Computed values

Sr2GeTcO6 (P6_3/mmc, hexagonal) was studied in r2SCAN, where its maximum magnetic moment on an individual atom equals 1.38 μB, its magnetization equals 0.00 T and its ferromagnetic stabilization energy relative to the lowest competing magnetic order equals -73 meV per magnetic atom. When SnS (Pnma) is measured, the volume is 24.31 Å³/atom (diffraction). alpha-stannous sulfide was studied in rev-vdW-DF2, where its cell volume per atom equals 24.4 Å³/atom. Within r2SCAN, Be4Ni3Co (P4/mmm, tetragonal) is found to have a ΔE_f of -0.43 eV atom⁻¹. Within r2SCAN+rVV10, NiFeP2S6 (C2) is found to have a maximum magnetic moment on an individual atom of 3.38 μB, a magnetization of 0.00 T and a ferromagnetic stabilization energy relative to the lowest competing magnetic order of -46 meV per magnetic atom.